With revPBE+D3, we obtain for cubic germanium(II) telluride (Fm-3m, #225) a lattice constant a of 5.881 Å. In experiments on it, a = 6 Å (cubic rock-salt).
With r²SCANh, we obtain for Fe3C-type Pd3Si a formation energy of -0.68 eV per atom. In the lab, it shows a formation enthalpy of -253 kJ/mol (298 K).
Calculations on alpha-ditantalum carbide (P-3m1, #164) with MACE-MPA-0 (a learned potential that was trained on PBE), at its own relaxed structure and not DFT's yield a formation energy of -0.59 eV per atom. As measured, Ta2C (P-3m1) has a formation enthalpy of -47.2 kcal/mol (298 K).
With LAK, we obtain for cubic gadolinium sesquioxide a spin moment of Gd of 6.92 μB.
With B3LYP, we obtain for rock-salt thulium(II) telluride (explicit 4f valence electrons) a spin moment of Tm of 1.01 μB.
Calculations on beta-strontium carbodiimide with DFT-r2SCAN yield a lattice constant a of 3.973 Å and a lattice constant c of 15.095 Å. In experiments on it, a = 3.973, c = 15.028 Å (293 K, diffraction).
With SCAN, we obtain for 2H-stannic sulfide (P-3m1, #164) an isotropic shear modulus of 19.1 GPa, an isotropic Young's modulus of 47.4 GPa, an isotropic Poisson's ratio of 0.239, an elastic constant C11 of 134 GPa, an elastic constant C12 of 36.7 GPa and an elastic constant C13 of 7.0 GPa.
Calculations on BaV6O11 (P63/mmc) with LAK yield a spin moment of V of 1.44 μB.
Calculations on Sr3Cr2O8 (R-3m, #166) with DFT-PBE yield a spin moment of Cr of 0.72 μB.
Calculations on Heusler Co2MnSi with revPBE+D3 yield a spin moment of Co of 1.08 μB and a spin moment of Mn of 2.86 μB. As measured, it has an ordered moment of 0.75 μB (Heusler, for Co) and an ordered moment of 3.57 μB (Heusler, for Mn).
With HSE06+D3, we obtain for B2 CoAl (Pm-3m) a lattice constant a of 2.818 Å. As measured, it has a = 2.86 Å.
With revPBE, we obtain for AuIn2 (Fm-3m, #225) a bulk modulus of 48 GPa.
Calculations on tetragonal Cr5Si3 with DFT-PBEsol yield a formation energy of -0.36 eV per atom. In the lab, it shows a formation enthalpy of -270 kJ/mol.
Calculations on barite-type barium chromate(VI) with LAK yield an elastic constant C33 of 117 GPa, an elastic constant C44 of 6.6 GPa and an elastic constant C66 of 18.6 GPa.
With PBE0, we obtain for caesium hexafluorohafnate (P-3m1, #164) a highest phonon at Γ with LO-TO splitting of 580 cm⁻¹.
With RPBE, we obtain for kyawthuite (bismuth antimonate) a highest phonon at Γ with LO-TO splitting of 691 cm⁻¹.
With vdW-DF-cx, we obtain for CoGa2O4 (Imma) a volume of 10.2 Å³ per atom.
With r²SCAN+D4, we obtain for chromium(III) oxide chloride (Pmmn, #59) a calculated least direct gap of 1.73 eV. In experiments on CrOCl (Pmmn), the band gap is 2.8 eV (bulk).
With optB86b-vdW, we obtain for spinel ZnCr2S4 (Fd-3m) a volume of 17.6 Å³ per atom. Measurements on ZnCr2S4 (Fd-3m) find a volume of 17.78 Å³/atom (diffraction).
With DFT (LDA), we obtain for rhombohedral Sb2Te3 (R-3m) an elastic constant C33 of 57.9 GPa, an elastic constant C44 of 39.8 GPa and an elastic constant C66 of 32.9 GPa.
With PBE+D3, we obtain for NaCeP2Se6 (P2_1/c, #14) a volume of 24.5 Å³ per atom. Measurements on it find a volume of 25.52 Å³/atom (293 K, diffraction).
With BEEF-vdW, we obtain for YCu2 (Imma, #74) a formation energy of -0.29 eV per atom.
With OFR2, we obtain for Cr23C6 (Fm-3m, #225) a spin moment of Cr of 0.00 μB.
Calculations on hcp elemental terbium with optB86b-vdW yield a volume of 30.9 Å³ per atom. As measured, it has a volume of 32.13 Å³/atom (diffraction).